1. Al2AsSb in P-4m2, on the lattice of Ga2AsSb: PBE+D3(BJ) G_Hill 33.99 GPa, VRH-averaged elastic modulus E 85.85 GPa, elastic modulus C11 112.7 GPa, elastic modulus C12 23.67 GPa, elastic modulus C13 44.85 GPa
2. half-Heusler NiScSb in F-43m: PBEsol G_Hill 73.09 GPa, VRH-averaged elastic modulus E 180.3 GPa, elastic modulus C11 215.5 GPa, elastic modulus C12 61.38 GPa, elastic modulus C44 70.56 GPa
3. rhombohedral HfSiC2 in R3m: PET-OMat-S (machine-learned potential) G_Hill 54.18 GPa, VRH-averaged elastic modulus E 146.0 GPa, elastic modulus C11 273.4 GPa, elastic modulus C12 86.24 GPa, elastic modulus C13 95.58 GPa, elastic modulus C33 343.9 GPa
4. trigonal Al2InAs3 in P3m1, at the lattice parameters of InAl2Sb3: PBE (remark: doubtful) G_Hill 21.60 GPa, VRH-averaged elastic modulus E 44.40 GPa, elastic modulus C11 43.47 GPa, elastic modulus C12 4.69 GPa, elastic modulus C13 -1.91 GPa, elastic modulus C33 52.32 GPa
5. BaSrPCl in P4/mmm: PET-OMat-S (machine-learned potential) G_Hill 20.82 GPa, VRH-averaged elastic modulus E 52.13 GPa, elastic modulus C11 61.81 GPa, elastic modulus C12 29.99 GPa, elastic modulus C13 11.53 GPa, elastic modulus C33 85.64 GPa
6. zinc-blende InP in F-43m: GFN1-xTB (tight binding) G_Hill 25.98 GPa, VRH-averaged elastic modulus E 69.12 GPa, elastic modulus C11 91.32 GPa, elastic modulus C12 56.22 GPa, elastic modulus C44 33.79 GPa, isotropic Poisson ratio (VRH) 0.330 [measured: shear modulus 34.3 GPa (isotropic average of measured elastic constants), Young's modulus 92 GPa (zincblende, single crystal, 300 K, any direction within (111) plane, derived from measured elastic constants, ultrasound velocity), C11 101.1 GPa (zincblende, 300 K), C12 57.6 GPa (cubic ZnS structure), C44 46 GPa (cubic ZnS structure), Poisson's ratio 0.37 (zincblende, single crystal, 300 K, stress and strain within (111) plane, derived from measured elastic constants, ultrasound velocity)]
7. InLiO in P4/mmm: SevenNet-l3i5 (machine-learned potential) G_Hill 51.64 GPa, VRH-averaged elastic modulus E 128.8 GPa, elastic modulus C11 174.4 GPa, elastic modulus C12 20.92 GPa, elastic modulus C13 25.68 GPa, elastic modulus C33 295.3 GPa
8. Ga5AlN6 in R3: GFN1-xTB (tight binding) G_Hill 52.00 GPa, VRH-averaged elastic modulus E 132.5 GPa, elastic modulus C11 174.5 GPa, elastic modulus C12 64.79 GPa, elastic modulus C13 50.30 GPa, elastic modulus C33 198.8 GPa
9. Fe3Ge in Fm-3m: PET-OMat-S (machine-learned potential) G_Hill 68.17 GPa, VRH-averaged elastic modulus E 179.4 GPa, elastic modulus C11 203.2 GPa, elastic modulus C12 142.3 GPa, elastic modulus C44 115.9 GPa, isotropic Poisson ratio (VRH) 0.316
10. trigonal ordered Hf0.5Ti0.5S2 in P-3m1: PET-OMat-S+D3(BJ) (machine-learned potential) G_Hill 29.32 GPa, VRH-averaged elastic modulus E 71.39 GPa, elastic modulus C11 130.6 GPa, elastic modulus C12 28.99 GPa, elastic modulus C13 11.52 GPa, elastic modulus C33 53.92 GPa
11. L12 Au3Ni in Pm-3m: SevenNet-l3i5 (machine-learned potential) G_Hill 28.36 GPa, VRH-averaged elastic modulus E 80.68 GPa, elastic modulus C11 195.0 GPa, elastic modulus C12 162.2 GPa, elastic modulus C44 40.96 GPa, isotropic Poisson ratio (VRH) 0.422
12. monoclinic FeBi2CoO6 in C2/m: PET-OMat-S (machine-learned potential) G_Hill 32.11 GPa, VRH-averaged elastic modulus E 88.31 GPa
13. Pb2SnSe3 in P-3m1: PBEsol (remark: doubtful) G_Hill 31.17 GPa, VRH-averaged elastic modulus E 78.56 GPa, elastic modulus C11 94.20 GPa, elastic modulus C12 26.90 GPa, elastic modulus C13 42.51 GPa, elastic modulus C33 79.07 GPa
14. Fe2Co3Ni in Cm: EAM (force field) G_Hill 52.99 GPa, VRH-averaged elastic modulus E 144.2 GPa
15. tetragonal AlTlTe2 in I4/mcm: PET-OMAD-S (machine-learned potential) G_Hill 15.82 GPa, VRH-averaged elastic modulus E 39.53 GPa, elastic modulus C11 40.39 GPa, elastic modulus C12 15.88 GPa, elastic modulus C13 15.82 GPa, elastic modulus C33 65.54 GPa
16. tetragonal VTaCN in P4/mmm: PET-MAD-S 1.6 (machine-learned potential) G_Hill 129.7 GPa, VRH-averaged elastic modulus E 338.5 GPa, elastic modulus C11 466.7 GPa, elastic modulus C12 317.4 GPa, elastic modulus C13 106.0 GPa, elastic modulus C33 614.4 GPa
17. B3 BeSe: r²SCAN G_Hill 56.38 GPa, VRH-averaged elastic modulus E 137.0 GPa, elastic modulus C11 134.5 GPa, elastic modulus C12 53.04 GPa, elastic modulus C44 70.09 GPa
18. trigonal PbSi3C2Ge2 in P3m1: PET-MAD-S 1.6 (machine-learned potential) G_Hill 45.63 GPa, VRH-averaged elastic modulus E 116.8 GPa, elastic modulus C11 158.5 GPa, elastic modulus C12 59.47 GPa, elastic modulus C13 44.50 GPa, elastic modulus C33 180.5 GPa
19. monoclinic CoTi3Si4 in Pm: MACE-MPA-0 (machine-learned potential) G_Hill 71.49 GPa, VRH-averaged elastic modulus E 184.3 GPa, isotropic Poisson ratio (VRH) 0.289, longitudinal sound velocity vl (polycrystalline) 7.151 km s⁻¹, transverse elastic wave velocity in the polycrystal 3.897 km s⁻¹, Debye temperature from elastic constants 538.4 K
20. monoclinic ZnHg4CdS6 in Cm: PET-OMat-S (machine-learned potential) G_Hill 18.83 GPa, VRH-averaged elastic modulus E 50.40 GPa, isotropic Poisson ratio (VRH) 0.338, longitudinal sound velocity vl (polycrystalline) 3.486 km s⁻¹, transverse elastic wave velocity in the polycrystal 1.723 km s⁻¹, Debye temperature from elastic constants 195.4 K
21. orthorhombic ordered Ge0.875Sn0.125 in Pmn21: r²SCAN G_Hill 45.37 GPa, VRH-averaged elastic modulus E 110.1 GPa, isotropic Poisson ratio (VRH) 0.214, hardness (Vickers, empirical estimate) 6.850 GPa, longitudinal sound velocity vl (polycrystalline) 4.826 km s⁻¹, transverse elastic wave velocity in the polycrystal 2.912 km s⁻¹
22. HfNbAlC in P-3m1: PET-MAD-S 1.6 (machine-learned potential) G_Hill 115.7 GPa, VRH-averaged elastic modulus E 276.7 GPa, elastic modulus C11 294.0 GPa, elastic modulus C12 65.29 GPa, elastic modulus C13 90.65 GPa, elastic modulus C33 281.7 GPa
23. cubic Mn in Fm-3m: PET-OMat-S (machine-learned potential) G_Hill 60.38 GPa, VRH-averaged elastic modulus E 142.9 GPa, elastic modulus C11 96.46 GPa, elastic modulus C12 64.67 GPa, elastic modulus C44 134.4 GPa [measured: Mn (I-43m): shear modulus 80 GPa; Mn (cubic): Young's modulus 201 GPa]
24. tetragonal In2NP in P-4m2: r²SCAN G_Hill 38.97 GPa, VRH-averaged elastic modulus E 102.9 GPa, elastic modulus C11 161.6 GPa, elastic modulus C12 58.68 GPa, elastic modulus C13 79.01 GPa, elastic modulus C33 109.2 GPa
25. hexagonal InAs in P63mc, at the lattice parameters of InSb: SevenNet-l3i5 (machine-learned potential) G_Hill 18.32 GPa, VRH-averaged elastic modulus E 37.78 GPa, elastic modulus C11 39.24 GPa, elastic modulus C12 2.82 GPa, elastic modulus C13 -0.76 GPa, elastic modulus C33 39.86 GPa [measured: unstrained InAs (F-43m): shear modulus 30.5 GPa (isotropic average), Young's modulus 74 GPa]
26. In3Ga2AlAs6 in C2: PET-OMat-S (machine-learned potential) G_Hill 29.90 GPa, VRH-averaged elastic modulus E 75.62 GPa
27. tetragonal HgPtSeTe in P4/mmm: PET-OMAD-S (machine-learned potential) G_Hill 25.32 GPa, VRH-averaged elastic modulus E 70.17 GPa, elastic modulus C11 133.6 GPa, elastic modulus C12 115.1 GPa, elastic modulus C13 55.15 GPa, elastic modulus C33 202.0 GPa
28. GaSb-I: PBEsol G_Hill 30.22 GPa, VRH-averaged elastic modulus E 75.21 GPa, elastic modulus C11 77.33 GPa, elastic modulus C12 34.81 GPa, elastic modulus C44 38.26 GPa, isotropic Poisson ratio (VRH) 0.244 [measured: shear modulus 34.2 GPa (isotropic average of measured elastic constants), Young's modulus 76 GPa (cubic, 298 K), C11 88.39 GPa (single crystal, 298 K), C12 40.4 GPa (single crystal, 298 K, adiabatic), C44 43.24 GPa (single crystal, 293 K, ultrasonic), Poisson's ratio 0.31 (zincblende)]
29. tetragonal ordered InP0.5Sb0.5 in P-4m2: PBE+D3 G_Hill 23.21 GPa, VRH-averaged elastic modulus E 60.23 GPa, elastic modulus C11 84.83 GPa, elastic modulus C12 26.00 GPa, elastic modulus C13 39.08 GPa, elastic modulus C33 68.25 GPa
30. diamond (C): MACE-MPA-0 (machine-learned potential) G_Hill 401.3 GPa, VRH-averaged elastic modulus E 877.0 GPa, elastic modulus C11 738.2 GPa, elastic modulus C12 169.2 GPa, elastic modulus C44 505.3 GPa, isotropic Poisson ratio (VRH) 0.093 [measured: shear modulus 536 GPa (diamond, isotropic-solid value), Young's modulus 1000 GPa (diamond, 298 K), C11 1040 GPa (diamond, single crystal, 298 K), C12 125 GPa (diamond, 300 K), C44 577.4 GPa (cubic, 298 K), Poisson's ratio 0.07 (diamond, 298 K)]
31. cubic CoFeRhSi in F-43m: MACE-MPA-0 (machine-learned potential) G_Hill 62.68 GPa, VRH-averaged elastic modulus E 172.4 GPa, elastic modulus C11 268.0 GPa, elastic modulus C12 211.1 GPa, elastic modulus C44 105.6 GPa, isotropic Poisson ratio (VRH) 0.375
32. MoAs in I41md: MACE-MPA-0 (machine-learned potential) G_Hill 86.41 GPa, VRH-averaged elastic modulus E 221.7 GPa, elastic modulus C11 310.8 GPa, elastic modulus C12 171.2 GPa, elastic modulus C13 105.0 GPa, elastic modulus C33 206.8 GPa